Computed values

Task: estimate the GAM result for CoNiAl2 [Fm-3m] (using the NiAgAl2 cell parameters).
Answer: DOS within ~0.2 eV of EF 0.441 states/eV per atom, mean Fermi velocity ⟨vF⟩ 5.083 10⁵ m/s, electron spin polarization in an energy window around EF -17.85 % and maximum local spin moment 1.215 μB

Q: What does HSE give for PbCd2S3 [C2/c] (remark: doubtful: it includes the strain energy of another functional's geometry)?
A: The formation energy from the elements is -0.57 eV atom⁻¹.

Task: estimate the HSE06+D3 result for CS14 [R-3m] (+3% equibiaxial strain in (0001)).
Answer: unit cell dimension a 11.38 Å, unit cell dimension c 11.68 Å, mass density 1.753 g/cm³, average nearest-neighbor distance 1.939 Å, shortest C–X distance (X in the first shell) 1.542 Å and largest C–ligand distance in the first coordination shell 1.542 Å
Measurements on unstrained CS14 (rhombohedral, R-3m) find a = 10.668, c = 11.551 Å (single crystal, X-ray diffraction).

Task: estimate the r²SCAN result for Sc3SiS2 [Immm] (-0.5% equibiaxial strain in (001)).
Answer: V/N 18.6 Å3/atom

Q: What does v2-sregTM give for V2S3 [R-3c]?
A: The calculated Eg is 0.00 eV.

Q: What does LDA give for MnSnS4 [P2/m] (in the ferromagnetic phase)?
A: The magnetic moment is 0.49 μ_B/atom.

Task: estimate the rVV10 result for silicon monotelluride (SiTe) [C2] (+1% strain along the [100] axis, no transverse cell relaxation) (remark: doubtful: the gap is so narrow that the bands may be crossed or inverted).
Answer: calculated minimum direct band gap 0.346 eV

Q: What does PBEsol+DMFT give for MnNi4Au [P-1] (remark: not the ground state)?
A: The largest long-lived d-shell local moment in the paramagnetic state is 3.518 μB and the largest instantaneous d-shell magnetic moment is 3.680 μB.

Q: What does r²SCAN give for Ba3Ga4Pb2 [C2/m]?
A: The formation energy from the elements is -0.60 eV atom⁻¹.

Task: estimate the HSE result for RbKPb2Sb2 [P3m1].
Answer: mass density 5.444 g/cm³, average nearest-neighbor distance 3.190 Å, unit cell dimension a 4.574 Å, unit cell dimension c 13.17 Å and ⟨dNN⟩ (Sb site, 3-fold coordination) 3.002 Å

Task: estimate the HSE result for KGdSeS [P2/m].
Answer: conduction-band effective mass 0.51 m0

Task: estimate the LDA result for hexagonal Mn5Ge3 [P63/mcm] (+2.4% biaxial strain in the (0001) plane).
Answer: magnetic moment 1.50 μ_B/atom
Experiment gives Mn5Ge3 (P63/mcm) a net moment of 1.62 μB/atom (on a bulk sample).

Task: estimate the MACE-MPA-0 (machine-learned potential) result for CrPd9Au2 [I4/mmm] (I4/mmm order with 67% unlike pairs).
Answer: vt (polycrystal) 2.023 km s⁻¹ and Debye characteristic temperature from elastic data 269.6 K

Task: estimate the SG4 result for Na2AgTlF6 [R3] (remark: doubtful).
Answer: hole effective mass mh* harmonically averaged over directions 6.098 m0

Q: What does r²SCAN give for LiNbO3-type lithium tantalate (shear strain of +3.38% between the [0001] and [11-20] directions)?
A: The E(ε) − E(0) is 3.631 meV atom⁻¹ and the shear stress component is 3.320 GPa.

Q: What does r²SCAN give for Zr5Ge3 [P63/mcm] (external pressure of 12 GPa)?
A: The calculated Eg is 0.00 eV.
In the lab, Zr5Ge3 (P63/mcm) at ambient pressure shows a band gap of 0 eV (metallic, no gap).

Task: estimate the r²SCAN result for Pt2Cu2Mn [R-3m] (remark: not the ground state).
Answer: bulk modulus B 183 GPa

Task: estimate the LDA result for LiBSe2 [I-42d] (-1% uniaxial strain along [001]).
Answer: calculated Eg 1.65 eV

Q: What does GW (G0W0@r2SCAN) give for AlGaNb2O8 [Cm] (uniaxially strained by +1% along [001])?
A: The calculated minimum direct band gap is 5.837 eV.

Task: estimate the GGA-PBEsol result for Ta7Mo [R-3m] (+3.6% strain along the [1-100] axis, no transverse cell relaxation).
Answer: DOS within ~0.2 eV of EF 1.219 states/eV per atom, E(ε) − E(0) 19.91 meV atom⁻¹ and uniaxial stress σ (positive in tension) 9.953 GPa

Q: What does MS2 give for potassium hexafluoroaluminate (K3AlF6) [R-3] (remark: doubtful: it includes the strain energy of another functional's geometry)?
A: The energy difference ΔE with respect to the Fm-3m phase is -14.29 meV atom⁻¹.

Task: estimate the SevenNet-l3i5 (machine-learned potential) result for Ba2SnBi2 [Ibam] (remark: doubtful: it relaxed to a cell whose proportions differ from the given one's by over 8%; without LO-TO splitting).
Answer: highest Γ-point phonon frequency 98 cm⁻¹

Q: What does HSE give for Mg2LaTaO6 [R-3] (external pressure of 5 GPa)?
A: The threshold energy for strong absorption (10 per micrometer) is 6.111 eV, the reflectance at 589 nm is 10.52 %, the RI at 589 nm is 1.960, the absorption index k at 589 nm is 0.000, the RI at 193 nm is 3.045 and the absorption index k at 193 nm is 0.825.

Q: What does r²SCAN give for cesium hexafluoromanganate(IV) (Cs2MnF6) [P-3m1] ((0001)-plane biaxial strain: +2%, cell clamped out of plane)?
A: The magnetic moment is 0.33 μ_B/atom.